Relaxed structures from a DFT study of interstitial Ti in Sb2Te3 (R-3m)

They can include metastable forms and reference structures, such as a clean host or a free molecule. Learned potentials proposed many of the starting structures, and made any amorphous part.

A periodic cell (Sb20Te30Ti, charge +2, atomic moments summing to 1.5 μB), relaxed in r2SCAN+rVV10:
51
Lattice="10.7161 -3.7122 0 -4.2864 2.4748 -10.3073 0 14.8487 0" pbc="T T T"
Te 2.176 6.205 -10.283
Te 0.008 9.9 -10.267
Te 4.298 9.895 -10.291
Te 2.136 13.616 -10.285
Sb -2.154 8.57 -8.351
Sb 2.09 8.72 -8.353
Sb 6.428 8.662 -8.391
Sb 4.22 12.377 -8.354
Sb -2.095 16.095 -8.384
Sb 2.161 1.237 -8.315
Sb 6.434 1.157 -8.349
Sb 4.319 4.861 -8.317
Sb 0.031 4.971 -8.319
Sb 0.041 12.458 -8.349
Te -2.139 3.699 -6.659
Te 4.266 0.012 -6.636
Te 2.158 3.723 -6.633
Te 6.434 3.652 -6.648
Te -0.018 7.439 -6.632
Te 4.239 7.422 -6.586
Te -2.104 11.096 -6.64
Te 2.091 11.184 -6.628
Te 6.388 11.204 -6.614
Te -0.021 14.898 -6.628
Ti 6.43 8.659 -5.228
Te 6.427 -1.175 -3.664
Te -0.017 2.46 -3.686
Te 4.283 2.491 -3.655
Te 8.589 2.471 -3.673
Te 2.159 6.139 -3.676
Te 6.47 6.163 -3.683
Te 0.068 9.845 -3.676
Te 8.587 9.871 -3.722
Te 2.164 13.588 -3.681
Te 4.301 9.901 -3.643
Sb 8.536 -2.394 -1.996
Sb 2.108 1.223 -1.996
Sb 6.422 1.32 -1.962
Sb -0.02 4.948 -1.999
Sb 8.642 4.952 -1.959
Sb 0.062 12.315 -1.959
Sb 4.299 12.47 -1.959
Sb 4.235 4.94 -1.925
Sb 2.105 8.574 -1.949
Sb 6.435 8.663 -1.91
Te 4.281 0.005 -0.004
Te 8.572 -0.001 -0.004
Te 2.147 3.705 -0.01
Te 0.007 7.419 -0.027
Te 2.137 11.133 -0.035
Te 10.686 11.12 -0.034

A periodic cell (Sb20Te30Ti, charge +2, atomic moments summing to 1.4 μB), relaxed in r2SCAN+rVV10:
51
Lattice="10.7161 -3.7122 0 -4.2864 2.4748 -10.3073 0 14.8487 0" pbc="T T T"
Te 4.296 2.446 -10.277
Te 2.15 13.593 -10.295
Te 6.429 13.589 -10.294
Ti 4.308 7.331 -9.036
Sb 6.459 1.134 -8.33
Sb 2.146 1.167 -8.336
Sb 0.01 4.914 -8.349
Sb -2.172 8.632 -8.316
Sb 1.894 8.792 -8.26
Sb 0.021 12.401 -8.311
Sb 4.301 12.359 -8.333
Sb -2.113 16.086 -8.347
Sb 4.31 4.597 -8.224
Sb 6.667 8.786 -8.24
Te 4.279 -0.023 -6.631
Te -2.137 3.697 -6.626
Te 2.108 3.684 -6.588
Te 6.44 3.675 -6.565
Te -0.064 7.416 -6.591
Te -2.114 11.131 -6.582
Te 2.118 11.185 -6.58
Te 6.437 11.186 -6.592
Te -0.01 14.862 -6.619
Te 4.26 7.508 -6.423
Te 8.584 2.415 -3.787
Te -0.007 9.911 -3.757
Te 6.451 -1.288 -3.724
Te 0.037 2.402 -3.707
Te 4.303 2.432 -3.671
Te 2.134 6.135 -3.714
Te 6.412 6.174 -3.735
Te 4.294 9.893 -3.677
Te 8.583 9.877 -3.663
Te 2.166 13.583 -3.677
Sb 8.554 4.923 -2.209
Sb 8.568 -2.514 -2.036
Sb 2.148 1.217 -1.969
Sb 6.441 1.21 -2.013
Sb 0.009 4.915 -2.043
Sb 4.263 4.925 -1.993
Sb 6.398 8.637 -1.97
Sb 2.134 8.652 -2.031
Sb 0.016 12.345 -1.975
Sb 4.294 12.37 -2.005
Te 6.387 3.684 -0.053
Te 0.037 7.364 -0.064
Te 4.311 -0.001 -0.002
Te 2.136 3.707 -0.014
Te 4.225 7.44 -0.018
Te 8.556 7.415 -0.018
Te 2.166 11.128 -0.025

A periodic cell (Sb20Te30Ti), relaxed in r2SCAN+rVV10 with forces of up to 0.18 eV/Å left:
51
Lattice="10.7161 -3.7122 0 -4.2864 2.4748 -10.3073 0 14.8487 0" pbc="T T T"
Te 2.179 6.257 -10.28
Te 2.117 13.61 -10.299
Te 0.028 9.926 -10.247
Te 4.367 9.871 -10.186
Sb 2.132 1.242 -8.357
Sb 6.421 1.199 -8.404
Sb 0.022 4.991 -8.388
Sb -2.18 16.109 -8.352
Sb 4.305 4.858 -8.328
Sb -2.122 8.666 -8.312
Sb 2.092 8.766 -8.328
Sb 4.257 12.36 -8.316
Sb -0.006 12.457 -8.311
Sb 6.405 8.511 -8.248
Te 4.238 0.06 -6.679
Te -2.142 3.732 -6.708
Te 6.436 3.69 -6.663
Te 2.132 3.765 -6.649
Te -0.037 7.463 -6.648
Te 2.129 11.191 -6.605
Te -0.045 14.916 -6.628
Te 4.274 7.427 -6.526
Te -1.978 11.091 -6.356
Te 6.355 11.476 -6.381
Ti 6.485 8.836 -5.518
Te -0.03 2.376 -3.776
Te 6.489 6.21 -3.794
Te 8.486 9.892 -3.786
Te 4.269 2.523 -3.656
Te 8.552 2.509 -3.684
Te 2.164 6.154 -3.733
Te 0.099 9.852 -3.671
Te 2.162 13.561 -3.68
Te 6.395 -1.088 -3.649
Te 4.405 9.851 -3.638
Sb 8.508 -2.375 -2.071
Sb 2.065 1.267 -1.997
Sb -0.023 5.001 -2.032
Sb 4.267 4.987 -1.994
Sb 8.639 4.983 -2.004
Sb 0.123 12.299 -1.976
Sb 6.387 1.346 -1.928
Sb 2.161 8.564 -1.899
Sb 6.513 8.664 -1.91
Sb 4.28 12.407 -1.899
Te 0.014 7.339 -0.149
Te 2.11 11.117 -0.051
Te 10.666 11.14 -0.055
Te 4.233 0.022 -0.019
Te 8.561 0.03 -0.014
Te 2.14 3.756 -0.043

A periodic cell (Sb20Te30Ti, charge +3, atomic moments summing to 0.8 μB), relaxed in r2SCAN+rVV10:
51
Lattice="10.7161 -3.7122 0 -4.2864 2.4748 -10.3073 0 14.8487 0" pbc="T T T"
Te 4.289 2.432 -10.283
Te 0.017 2.465 -10.295
Te -0.015 9.88 -10.267
Te 4.286 9.948 -10.302
Te -2.093 13.611 -10.298
Te 2.155 13.598 -10.282
Te 6.439 13.597 -10.28
Ti 4.218 7.312 -9.34
Sb 6.448 1.147 -8.301
Sb 2.139 1.177 -8.325
Sb 4.304 4.613 -8.293
Sb -0.019 4.881 -8.308
Sb -2.16 8.62 -8.308
Sb 0.013 12.409 -8.316
Sb 4.296 12.389 -8.312
Sb -2.111 16.096 -8.308
Sb 1.89 8.799 -8.236
Sb 6.648 8.773 -8.231
Te 4.27 -0.008 -6.6
Te -2.169 3.706 -6.563
Te 2.124 3.687 -6.606
Te 6.412 3.685 -6.595
Te -0.05 7.415 -6.576
Te 4.348 7.46 -6.609
Te -2.107 11.12 -6.59
Te 2.121 11.165 -6.573
Te 6.443 11.169 -6.599
Te -0.005 14.855 -6.604
Te 6.471 -1.301 -3.716
Te 0.04 2.416 -3.703
Te 4.292 2.434 -3.689
Te 8.569 2.429 -3.75
Te 2.12 6.174 -3.728
Te 6.415 6.202 -3.698
Te 0.011 9.908 -3.672
Te 4.317 9.891 -3.696
Te 8.608 9.852 -3.666
Te 2.174 13.572 -3.686
Sb 8.538 4.931 -2.182
Sb 8.588 -2.543 -2.03
Sb 2.15 1.222 -1.962
Sb 6.413 1.19 -2.043
Sb 0.025 4.891 -2.034
Sb 4.227 4.921 -2.022
Sb 2.139 8.677 -2.02
Sb 6.395 8.666 -1.953
Sb 4.308 12.371 -2.015
Sb 0.028 12.389 -1.936
Te 6.287 3.636 -0.065
Te 2.132 3.698 -0.019
Te 0.098 7.372 -0.04

A periodic cell (Sb20Te30Ti, charge +1, net moment 1 μB), relaxed in HSE06:
51
Lattice="10.7161 -3.7122 0 -4.2864 2.4748 -10.3073 0 14.8487 0" pbc="T T T"
Te 4.282 2.501 -10.302
Te 2.169 6.253 -10.286
Te 0.005 9.917 -10.264
Te 2.135 13.64 -10.287
Te 4.332 9.913 -10.24
Sb 6.424 1.18 -8.378
Sb 4.292 4.821 -8.363
Sb 0.023 4.976 -8.372
Sb -2.141 8.529 -8.394
Sb -2.137 16.125 -8.351
Sb 2.131 1.246 -8.346
Sb 6.441 8.531 -8.266
Sb 2.147 8.704 -8.34
Sb 0.097 12.437 -8.318
Sb 4.302 12.396 -8.305
Te 4.244 0.071 -6.686
Te -2.127 3.745 -6.712
Te 2.147 3.744 -6.676
Te 6.417 3.667 -6.693
Te -0.03 7.444 -6.669
Te 4.211 7.408 -6.565
Te -2.133 11.067 -6.639
Te 2.115 11.196 -6.627
Te -0.024 14.898 -6.637
Te 6.383 11.607 -6.412
Ti 6.407 8.964 -5.514
Te -0.008 2.359 -3.762
Te 2.165 6.169 -3.68
Te 6.446 6.253 -3.665
Te 8.504 9.878 -3.677
Te 2.183 13.55 -3.654
Te 6.434 -1.093 -3.641
Te 4.28 2.508 -3.626
Te 8.553 2.541 -3.639
Te 0.061 9.872 -3.644
Te 4.39 9.877 -3.62
Sb 8.55 -2.415 -2.113
Sb 2.072 1.206 -2.057
Sb -0.032 5.037 -1.996
Sb 8.579 5 -1.995
Sb 2.104 8.582 -1.951
Sb 6.399 1.317 -1.926
Sb 4.263 4.976 -1.943
Sb 0.126 12.28 -1.876
Sb 4.314 12.429 -1.932
Sb 6.476 8.678 -1.841
Te 0.019 7.326 -0.145
Te 4.257 0.027 -0.012
Te 2.14 3.71 -0.03
Te 2.13 11.146 -0.048
Te 10.693 11.137 -0.019

A periodic cell (Sb20Te30Ti), relaxed in HSE06:
51
Lattice="10.7161 -3.7122 0 -4.2864 2.4748 -10.3073 0 14.8487 0" pbc="T T T"
Te -0.038 2.455 -10.303
Te 2.187 6.206 -10.273
Te 4.285 9.898 -10.3
Te 0.054 9.906 -10.237
Sb 6.435 1.146 -8.377
Sb 2.138 1.152 -8.387
Sb 0.069 4.965 -8.352
Sb -2.114 8.671 -8.376
Sb 2.061 8.744 -8.364
Sb 4.219 12.307 -8.36
Sb -0.058 12.422 -8.375
Sb -2.136 16.09 -8.378
Sb 4.345 4.836 -8.287
Sb 6.328 8.636 -8.049
Te 4.252 -0.015 -6.716
Te 6.456 3.631 -6.688
Te -2.128 3.689 -6.714
Te 2.165 3.718 -6.678
Te -0.022 7.458 -6.687
Te 2.078 11.175 -6.682
Te -0.038 14.874 -6.673
Te 4.264 7.393 -6.463
Te 6.342 11.298 -6.463
Te -1.975 11.05 -6.407
Ti 6.455 8.659 -5.227
Te 6.507 6.055 -3.856
Te 8.575 9.93 -3.859
Te 4.205 9.942 -3.807
Te 6.404 -1.142 -3.624
Te -0.029 2.461 -3.64
Te 4.266 2.501 -3.602
Te 8.599 2.497 -3.606
Te 2.177 6.163 -3.641
Te 0.087 9.853 -3.626
Te 2.165 13.569 -3.63
Sb 6.532 8.672 -2.241
Sb 8.503 -2.365 -2.027
Sb 2.068 1.23 -1.961
Sb 8.646 5.007 -1.963
Sb 0.099 12.292 -1.957
Sb 6.418 1.333 -1.938
Sb 4.268 4.948 -1.938
Sb 0.002 5.033 -1.935
Sb 2.187 8.597 -1.893
Sb 4.268 12.378 -1.908
Te 2.09 11.13 -0.075
Te 8.572 0 -0.003
Te 2.175 3.736 -0.019
Te 0.023 7.473 -0.024
Te 6.396 11.076 0
Te 10.673 11.122 -0.041

A periodic cell (Sb20Te30Ti, charge +2), relaxed in HSE06 with forces of up to 0.12 eV/Å left:
51
Lattice="10.7161 -3.7122 0 -4.2864 2.4748 -10.3073 0 14.8487 0" pbc="T T T"
Te 4.282 2.494 -10.3
Te -2.154 6.212 -10.283
Te 2.171 6.249 -10.283
Te 4.321 9.905 -10.263
Te 0.016 9.902 -10.23
Te 2.134 13.609 -10.245
Sb 4.302 4.785 -8.388
Sb -2.173 8.489 -8.416
Sb 2.09 8.724 -8.357
Sb 4.256 12.432 -8.395
Sb -2.11 16.133 -8.422
Sb 6.423 1.155 -8.35
Sb 2.134 1.256 -8.331
Sb 0.027 4.982 -8.348
Sb 0.087 12.467 -8.252
Sb 6.437 8.556 -8.226
Te 4.245 0.041 -6.682
Te 6.415 3.639 -6.699
Te -2.114 3.719 -6.714
Te 2.165 3.74 -6.677
Te -0.04 7.434 -6.669
Te 2.106 11.203 -6.644
Te -0.019 14.924 -6.637
Te 4.307 7.434 -6.546
Te -2.209 11.153 -6.528
Te 6.385 11.608 -6.428
Ti 6.411 9.075 -5.552
Te -0.015 2.361 -3.765
Te 2.165 6.166 -3.669
Te 8.478 9.828 -3.711
Te 2.196 13.561 -3.667
Te 6.45 -1.079 -3.639
Te 4.28 2.519 -3.617
Te 8.565 2.535 -3.639
Te 6.44 6.222 -3.64
Te 0.048 9.867 -3.639
Te 4.428 9.868 -3.647
Sb 8.542 -2.454 -2.155
Sb 2.083 1.189 -2.11
Sb -0.037 5.031 -1.987
Sb 8.556 4.996 -1.986
Sb 2.065 8.564 -1.991
Sb 4.315 12.44 -1.98
Sb 6.423 1.342 -1.926
Sb 4.274 4.991 -1.91
Sb 6.473 8.635 -1.827
Sb 0.142 12.249 -1.819
Te 0.038 7.335 -0.154
Te 2.155 11.161 -0.074
Te 4.28 0.022 -0.013
Te 10.691 11.139 -0.014

A periodic cell (Sb20Te30Ti, net moment 2 μB), relaxed in HSE06 with forces of up to 0.10 eV/Å left:
51
Lattice="10.7161 -3.7122 0 -4.2864 2.4748 -10.3073 0 14.8487 0" pbc="T T T"
Te -0.02 2.467 -10.303
Te 2.167 6.253 -10.29
Te 0.002 9.897 -10.259
Te 2.153 13.621 -10.262
Te 4.338 9.898 -10.25
Sb 2.108 8.667 -8.459
Sb 2.114 1.23 -8.362
Sb 6.401 1.181 -8.361
Sb 0.007 4.947 -8.352
Sb -2.123 8.549 -8.405
Sb 4.288 4.842 -8.307
Sb 0.119 12.403 -8.315
Sb 4.316 12.359 -8.253
Sb -2.175 16.081 -8.292
Sb 6.441 8.469 -8.211
Te 4.247 0.055 -6.679
Te -2.116 3.725 -6.699
Te 2.129 3.748 -6.656
Te 6.419 3.669 -6.678
Te -0.033 7.434 -6.691
Te -2.072 11.027 -6.654
Te 4.216 7.355 -6.608
Te 2.141 11.166 -6.637
Te -0.015 14.868 -6.632
Te 6.395 11.56 -6.337
Ti 6.443 8.878 -5.441
Te -0.005 2.321 -3.753
Te 2.141 6.13 -3.707
Te 6.436 6.243 -3.702
Te 0.061 9.874 -3.652
Te 8.518 9.854 -3.682
Te 6.462 -1.102 -3.629
Te 4.271 2.473 -3.634
Te 8.54 2.522 -3.647
Te 4.371 9.872 -3.618
Te 2.196 13.526 -3.627
Sb 8.571 -2.39 -2.067
Sb 2.062 1.212 -2.032
Sb 4.22 4.94 -1.96
Sb -0.057 5.046 -1.989
Sb 8.56 5.014 -2.026
Sb 2.085 8.572 -2.002
Sb 6.384 1.271 -1.925
Sb 6.506 8.683 -1.882
Sb 0.142 12.302 -1.854
Sb 4.293 12.399 -1.873
Te 2.132 3.684 -0.061
Te 0.007 7.329 -0.145
Te 2.144 11.113 -0.06
Te 8.578 -0.015 -0.006
Te 10.705 11.112 -0.012

A periodic cell (Sb20Te30Ti, charge +1, net moment 3 μB), relaxed in HSE06:
51
Lattice="10.7161 -3.7122 0 -4.2864 2.4748 -10.3073 0 14.8487 0" pbc="T T T"
Te 0.011 9.918 -10.274
Te 2.151 13.646 -10.265
Te 4.33 9.905 -10.247
Sb 4.289 4.892 -8.351
Sb 0.02 4.972 -8.366
Sb 2.127 8.703 -8.361
Sb 6.442 8.652 -8.362
Sb -2.128 16.119 -8.35
Sb 2.145 1.248 -8.316
Sb 6.421 1.198 -8.347
Sb -2.143 8.597 -8.34
Sb 0.055 12.44 -8.329
Sb 4.27 12.385 -8.337
Te 4.251 0.052 -6.663
Te 6.409 3.712 -6.68
Te -2.144 3.76 -6.686
Te 2.126 3.771 -6.668
Te -0.022 7.436 -6.685
Te -2.057 11.082 -6.659
Te 2.132 11.185 -6.652
Te 4.195 7.372 -6.631
Te 6.407 11.35 -6.558
Te -0.02 14.912 -6.639
Ti 6.437 8.718 -5.395
Te 6.447 -1.175 -3.688
Te -0.016 2.449 -3.69
Te 8.572 2.509 -3.654
Te 2.139 6.179 -3.654
Te 6.45 6.262 -3.653
Te 8.552 9.871 -3.669
Te 2.175 13.589 -3.656
Te 4.261 2.498 -3.648
Te 0.07 9.886 -3.627
Te 4.381 9.876 -3.605
Sb 8.542 -2.397 -2.016
Sb 2.099 1.247 -1.978
Sb 6.401 1.314 -1.981
Sb -0.042 4.967 -2.005
Sb 4.23 4.969 -1.958
Sb 8.612 4.985 -1.976
Sb 4.314 12.464 -1.987
Sb 2.127 8.609 -1.926
Sb 6.458 8.678 -1.873
Sb 0.071 12.346 -1.941
Te 10.696 -3.701 -0.019
Te 4.269 0.01 -0.027
Te 8.56 0.007 -0.029
Te 2.134 3.728 -0.044
Te 6.447 3.758 -0.004
Te -0.003 7.434 -0.048
Te 2.137 11.153 -0.005

A periodic cell (Sb20Te30Ti, charge +4), relaxed in DD-RSH-CAM:
51
Lattice="10.7161 -3.7122 0 -4.2864 2.4748 -10.3073 0 14.8487 0" pbc="T T T"
Te 4.286 2.414 -10.284
Te 0.01 2.463 -10.295
Te -0.017 9.89 -10.269
Te 4.309 9.91 -10.305
Te -2.116 13.593 -10.275
Te 2.156 13.591 -10.281
Te -4.273 17.303 -10.285
Ti 4.224 7.347 -9.374
Sb 6.45 1.145 -8.302
Sb 2.139 1.165 -8.319
Sb 4.317 4.584 -8.311
Sb -0.026 4.87 -8.285
Sb -2.153 8.627 -8.284
Sb 0.026 12.421 -8.312
Sb 4.307 12.401 -8.307
Sb -2.111 16.09 -8.301
Sb 1.875 8.83 -8.235
Sb 6.674 8.784 -8.201
Te 4.295 7.421 -6.68
Te 4.278 -0.01 -6.604
Te -2.167 3.703 -6.565
Te 2.127 3.678 -6.613
Te 6.423 3.67 -6.589
Te -0.063 7.412 -6.577
Te -2.092 11.12 -6.566
Te 2.13 11.186 -6.565
Te 6.446 11.181 -6.583
Te 0.002 14.864 -6.603
Te 8.566 2.401 -3.767
Te 6.455 -1.304 -3.705
Te 0.034 2.425 -3.692
Te 4.295 2.435 -3.664
Te 2.12 6.161 -3.704
Te 6.398 6.203 -3.719
Te 0.023 9.907 -3.696
Te 4.315 9.89 -3.69
Te 8.618 9.855 -3.668
Te 2.186 13.577 -3.686
Sb 8.533 4.922 -2.236
Sb 8.592 -2.553 -2.033
Sb 2.159 1.232 -1.962
Sb 6.414 1.182 -2.023
Sb 0.008 4.881 -2.023
Sb 4.198 4.939 -2.016
Sb 2.124 8.697 -2.028
Sb 6.386 8.667 -1.988
Sb 0.045 12.404 -1.962
Sb 4.313 12.394 -2.006
Te 2.14 3.702 -0.024
Te 6.331 3.655 -0.031
Te 0.057 7.388 -0.026

A periodic cell (Sb20Te30Ti, charge +3, net moment 1 μB), relaxed in DD-RSH-CAM:
51
Lattice="10.7161 -3.7122 0 -4.2864 2.4748 -10.3073 0 14.8487 0" pbc="T T T"
Te 4.29 2.497 -10.306
Te 2.169 6.236 -10.3
Te -0.02 9.919 -10.243
Te 2.147 13.668 -10.239
Sb 6.47 8.647 -8.595
Sb 2.079 8.737 -8.365
Sb 4.216 12.418 -8.377
Sb -2.077 16.094 -8.377
Sb 6.427 1.16 -8.33
Sb 2.171 1.289 -8.27
Sb 4.314 4.881 -8.325
Sb 0.017 4.998 -8.318
Sb -2.185 8.553 -8.335
Sb 0.054 12.482 -8.245
Te -2.132 3.711 -6.66
Te 6.412 3.662 -6.652
Te 6.433 11.12 -6.705
Te -2.188 11.156 -6.691
Te 4.273 0.03 -6.624
Te 2.154 3.769 -6.618
Te -0.026 7.47 -6.634
Te 4.32 7.476 -6.648
Te 2.106 11.192 -6.617
Te -0.013 14.931 -6.585
Ti 6.43 8.721 -5.187
Te 6.458 -1.136 -3.668
Te -0.014 2.441 -3.706
Te 8.58 2.481 -3.716
Te 2.157 6.133 -3.719
Te 0.057 9.881 -3.693
Te 8.543 9.885 -3.657
Te 2.172 13.606 -3.686
Te 4.287 2.517 -3.649
Te 6.422 6.269 -3.625
Te 4.363 9.898 -3.614
Sb -0.039 4.92 -2.087
Sb 8.522 -2.394 -1.984
Sb 2.141 1.232 -2.004
Sb 6.436 1.363 -1.962
Sb 8.632 4.97 -1.994
Sb 2.062 8.556 -2.031
Sb 4.332 12.551 -2.014
Sb 4.2 4.956 -1.897
Sb 0.08 12.332 -1.903
Sb 6.385 8.712 -1.76
Te -0.01 7.407 -0.087
Te 2.177 11.15 -0.068
Te 4.303 0.029 -0.019
Te 2.13 3.723 -0.012
Te 8.584 7.434 -0.007
Te 10.701 11.13 -0.02

A periodic cell (Sb20Te30Ti, charge +1, net moment 1 μB), relaxed in DD-RSH-CAM:
51
Lattice="10.7161 -3.7122 0 -4.2864 2.4748 -10.3073 0 14.8487 0" pbc="T T T"
Te 4.281 2.503 -10.304
Te 2.166 6.246 -10.292
Te 0.005 9.925 -10.264
Te 2.143 13.646 -10.289
Te 4.332 9.906 -10.245
Sb 6.422 1.189 -8.37
Sb 4.287 4.842 -8.353
Sb 0.022 4.978 -8.356
Sb -2.14 8.533 -8.389
Sb 2.127 1.257 -8.337
Sb 6.449 8.542 -8.302
Sb 2.14 8.702 -8.331
Sb 0.085 12.437 -8.309
Sb 4.288 12.404 -8.306
Sb -2.134 16.121 -8.346
Te 4.235 0.072 -6.667
Te -2.131 3.748 -6.691
Te 6.415 3.676 -6.67
Te 2.141 3.75 -6.647
Te 4.19 7.4 -6.555
Te -0.032 7.452 -6.639
Te -2.119 11.064 -6.645
Te 2.118 11.19 -6.606
Te -0.026 14.908 -6.604
Te 6.388 11.592 -6.412
Ti 6.407 8.939 -5.476
Te -0.003 2.374 -3.785
Te 6.435 -1.11 -3.671
Te 8.564 2.528 -3.666
Te 2.163 6.159 -3.705
Te 6.452 6.23 -3.686
Te 0.061 9.868 -3.668
Te 8.548 9.886 -3.685
Te 2.18 13.546 -3.681
Te 4.287 2.512 -3.645
Te 4.368 9.893 -3.62
Sb 8.551 -2.406 -2.095
Sb 2.08 1.209 -2.066
Sb -0.031 5.011 -2.01
Sb 8.586 4.988 -1.999
Sb 2.104 8.583 -1.956
Sb 6.408 1.313 -1.938
Sb 4.262 4.979 -1.95
Sb 6.476 8.68 -1.854
Sb 0.11 12.289 -1.893
Sb 4.308 12.437 -1.935
Te 0.013 7.333 -0.122
Te 4.261 0.041 -0.008
Te 2.137 3.7 -0.033
Te 2.139 11.136 -0.038
Te 10.696 11.138 -0.022

A periodic cell (Sb20Te30Ti), relaxed in DD-RSH-CAM:
51
Lattice="10.7161 -3.7122 0 -4.2864 2.4748 -10.3073 0 14.8487 0" pbc="T T T"
Te -0.037 2.465 -10.3
Te 2.185 6.209 -10.274
Te 4.293 9.894 -10.296
Te 0.057 9.906 -10.242
Sb 2.134 1.172 -8.368
Sb 6.437 1.154 -8.372
Sb -2.119 8.662 -8.379
Sb 4.23 12.31 -8.351
Sb -0.047 12.434 -8.37
Sb -2.146 16.082 -8.365
Sb 4.338 4.846 -8.282
Sb 0.059 4.962 -8.338
Sb 2.085 8.736 -8.345
Sb 6.349 8.625 -8.075
Te 4.251 -0.014 -6.685
Te 6.454 3.633 -6.655
Te -2.129 3.687 -6.681
Te -0.017 7.466 -6.656
Te 2.159 3.732 -6.632
Te 2.083 11.179 -6.646
Te -0.043 14.88 -6.63
Te 4.258 7.38 -6.425
Te -1.986 11.053 -6.405
Te 6.35 11.302 -6.421
Ti 6.451 8.66 -5.213
Te 6.498 6.044 -3.895
Te 8.585 9.945 -3.893
Te 4.203 9.954 -3.824
Te 6.406 -1.148 -3.657
Te -0.024 2.447 -3.682
Te 2.184 6.155 -3.686
Te 0.08 9.853 -3.659
Te 2.161 13.562 -3.658
Te 4.267 2.504 -3.632
Te 8.602 2.493 -3.636
Sb 6.517 8.681 -2.224
Sb 8.509 -2.375 -2.03
Sb 2.078 1.231 -1.976
Sb 0.006 5.012 -1.956
Sb 4.279 4.958 -1.952
Sb 8.635 5.006 -1.972
Sb 0.071 12.302 -1.973
Sb 6.418 1.324 -1.943
Sb 2.183 8.586 -1.908
Sb 4.27 12.385 -1.911
Te 2.087 11.128 -0.069
Te 8.573 0 -0.003
Te 2.174 3.729 -0.022
Te 0.018 7.463 -0.021
Te 6.4 11.084 -0.001
Te 10.673 11.118 -0.042

A periodic cell (Sb20Te30Ti), relaxed in DD-RSH-CAM with forces of up to 0.10 eV/Å left:
51
Lattice="10.7161 -3.7122 0 -4.2864 2.4748 -10.3073 0 14.8487 0" pbc="T T T"
Te -0.029 2.471 -10.299
Te 2.177 6.201 -10.281
Te 4.295 9.895 -10.293
Te 0.039 9.915 -10.247
Sb 2.135 1.171 -8.382
Sb 6.429 1.165 -8.37
Sb -2.115 8.636 -8.384
Sb 2.069 8.732 -8.373
Sb -0.018 12.431 -8.351
Sb -2.137 16.095 -8.365
Sb 4.325 4.841 -8.289
Sb 0.059 4.964 -8.33
Sb 4.237 12.331 -8.342
Sb 6.334 8.607 -8.121
Te 4.25 -0.002 -6.683
Te 6.444 3.638 -6.65
Te -2.133 3.688 -6.683
Te -0.02 7.452 -6.652
Te 2.09 11.174 -6.65
Te 2.158 3.721 -6.641
Te -0.03 14.895 -6.629
Te 4.209 7.36 -6.506
Te -1.982 11.045 -6.504
Te 6.363 11.322 -6.473
Ti 6.442 8.666 -5.209
Te 6.488 6.028 -3.849
Te 8.626 9.964 -3.81
Te 6.415 -1.152 -3.664
Te -0.02 2.452 -3.68
Te 2.169 6.144 -3.679
Te 0.072 9.854 -3.656
Te 4.206 9.957 -3.731
Te 2.163 13.574 -3.665
Te 4.273 2.506 -3.63
Te 8.601 2.486 -3.635
Sb 6.529 8.695 -2.176
Sb 8.524 -2.37 -2.025
Sb 2.078 1.228 -1.986
Sb 8.626 4.99 -1.978
Sb 6.423 1.313 -1.944
Sb 4.272 4.947 -1.948
Sb 0.003 5.014 -1.94
Sb 2.155 8.589 -1.92
Sb 0.088 12.3 -1.947
Sb 4.266 12.41 -1.909
Te 2.107 11.122 -0.06
Te 8.572 0 -0.002
Te 2.169 3.721 -0.023
Te 0.009 7.442 -0.021
Te 6.414 11.105 -0.003
Te 10.683 11.126 -0.035

A periodic cell (Sb20Te30Ti, charge +2), relaxed in DD-RSH-CAM:
51
Lattice="10.7161 -3.7122 0 -4.2864 2.4748 -10.3073 0 14.8487 0" pbc="T T T"
Te 2.173 6.241 -10.281
Te 4.335 9.892 -10.253
Te 2.139 13.627 -10.264
Te 0.015 9.915 -10.233
Sb 6.421 1.171 -8.362
Sb 4.298 4.85 -8.353
Sb -2.17 8.536 -8.386
Sb 4.236 12.431 -8.379
Sb -2.116 16.133 -8.386
Sb 2.126 1.271 -8.322
Sb 0.014 4.99 -8.348
Sb 6.462 8.577 -8.3
Sb 2.119 8.723 -8.314
Sb 0.054 12.467 -8.269
Te 4.241 0.043 -6.653
Te -2.132 3.726 -6.676
Te 6.412 3.652 -6.675
Te 2.152 3.754 -6.645
Te -0.035 7.449 -6.631
Te 2.114 11.199 -6.611
Te -0.037 14.928 -6.593
Te 4.274 7.422 -6.486
Te -2.162 11.118 -6.539
Te 6.372 11.57 -6.414
Ti 6.411 9.024 -5.583
Te -0.015 2.377 -3.79
Te 6.449 -1.097 -3.657
Te 8.576 2.514 -3.672
Te 2.168 6.157 -3.691
Te 6.446 6.241 -3.665
Te 4.45 9.85 -3.667
Te 8.493 9.815 -3.737
Te 0.05 9.861 -3.682
Te 2.192 13.548 -3.704
Te 4.287 2.519 -3.649
Sb 8.541 -2.438 -2.095
Sb 2.086 1.203 -2.1
Sb -0.028 4.981 -2.005
Sb 8.576 4.982 -2.001
Sb 2.096 8.581 -1.984
Sb 4.311 12.43 -1.979
Sb 6.423 1.337 -1.931
Sb 4.274 4.983 -1.924
Sb 0.092 12.284 -1.901
Sb 6.473 8.637 -1.821
Te 0.032 7.333 -0.13
Te 4.268 0.026 -0.013
Te 8.567 0.017 0
Te 2.131 3.722 -0.001
Te 10.697 11.134 -0.029
Te 2.148 11.155 -0.042
